PBE predicts that MnO2 (P42nm) (+2% biaxial strain in the (001) plane) has a computed band gap of 0.45 eV. Experimentally, unstrained MnO2 (P42/mnm) has a band gap of 0.26 eV (powder).
rigid-ion Morse (force field) gives SnSiO4 (#4) (+3.6% [100] uniaxial strain, lateral dimensions fixed) (remark: doubtful: it relaxed to a cell whose proportions differ from the given one's by over 8%) an energy relative to the unstrained cell of 2.337 meV/atom and a uniaxial stress, positive in tension of 1.368 GPa.
PET-OMAD-S+D3(BJ) (machine-learned potential) predicts that Sc3In2N5 (R-3m) has an energy of formation of -1.30 eV/atom.
PBE+D3(BJ) predicts that Nb3VS8 (#25) has a density of states within about 0.4 eV of the Fermi level of 0.582 states/eV per atom, a spin polarisation near the Fermi level of -9.96 % and a largest spin moment on one atom of 0.860 μB.
PBEsol predicts that LiCuI2 (Pmn21) has a lowest optical phonon at the zone centre (negative if imaginary) of 29.54 cm⁻¹ and a mean electronic relative permittivity of 4.646.
GFN1-xTB (tight binding) predicts that Al3P2As (#156) (biaxially strained by +2.25% in the (10-10) plane) (remark: without LO-TO splitting) has a top optical phonon of 387 cm-1.
PBE+D3(BJ) predicts that WSSe (#8) (biaxially strained by -1.6% in the (100) plane) has a hole mass (harmonic mean over directions) of 0.846 m_e, an energy relative to the unstrained cell of 8.317 meV/atom and a mean in-plane stress, positive in tension of -4.493 GPa.
PBEsol predicts that HfSi (#65) has a volume of 16.9 Å³/atom. As measured, HfSi (Pnma) has a volume of 16.97 Å³/atom (diffraction).
PBEsol+D3(BJ) predicts that InAl2BP4 (#156) (remark: without LO-TO splitting) has a top optical phonon of 690 cm-1.
PBEsol predicts that YInAl2O6 (R32) (remark: without LO-TO splitting) has a top optical phonon of 742 cm-1.
r2SCAN predicts that CoNi4Si10 (I4/m) (at 10 GPa) has a density of states within about 0.4 eV of the Fermi level of 0.163 states/eV per atom.
PBEsol gives double perovskite Ba2LiOsO6 ((111) in-plane biaxial strain of +1.5%, no out-of-plane cell relaxation) a density of states within about 0.2 eV of the Fermi level of 0.513 states/eV per atom.